Computed values

Within Stillinger-Weber (force field), Cd2ZnS2Se (space group P3m1, trigonal) (+2.25% biaxial strain in the (0001) plane) is found to have a cell volume per atom of 25 Å3/atom.
SrSc2PbO6 (space group P4/mmm, tetragonal) (at 9 GPa) was studied in MACE-MPA-0 (machine-learned potential), where its cell volume per atom equals 13 Å3/atom.
When NaAgO (I-4m2) at ambient pressure is measured, the volume is 17.37 Å³/atom (diffraction). NaAgO (space group Pnma, orthorhombic) (at 8 GPa) was studied in PBE, where its cell volume per atom equals 13 Å3/atom.
Within PBE, ordered ZrMo0.5W0.5Si4 (space group C222, orthorhombic) is found to have a cell volume per atom of 15 Å3/atom.
In experiments on TiCu (P4/mmm) at ambient pressure, the volume is 14.08 Å³/atom (diffraction). TiCu (space group P-6m2) (at 3 GPa) was studied in PBEsol, where its cell volume per atom equals 13 Å3/atom.
Within PBE, NdFe4C (space group Pnma, orthorhombic) is found to have a cell volume per atom of 13 Å3/atom.
Cu2CdSnO4 (space group C2/m) (-1.5% biaxial strain in the (001) plane) was studied in MACE-MPA-0 (machine-learned potential), where its cell volume per atom equals 15 Å3/atom.
Within PBE, AlSbP2I2 (space group P2/m, monoclinic) is found to have a cell volume per atom of 28 Å3/atom.
As measured, HfO2 (Fm-3m) has a volume of 11.15 Å³/atom (diffraction). Within LDA, c-HfO2 is found to have a cell volume per atom of 10 Å3/atom.
Within optB88-vdW, BaGeCl4 (space group P4/nmm, tetragonal) is found to have a cell volume per atom of 27 Å3/atom.
Within r2SCAN, TaTiRu3Co3 (space group P4mm, tetragonal) is found to have a cell volume per atom of 13 Å3/atom.
Within EAM (force field), AgAl (space group R-3m, rhombohedral) (remark: doubtful: it relaxed to a cell whose proportions differ from the given one's by over 8%) is found to have a cell volume per atom of 17 Å3/atom.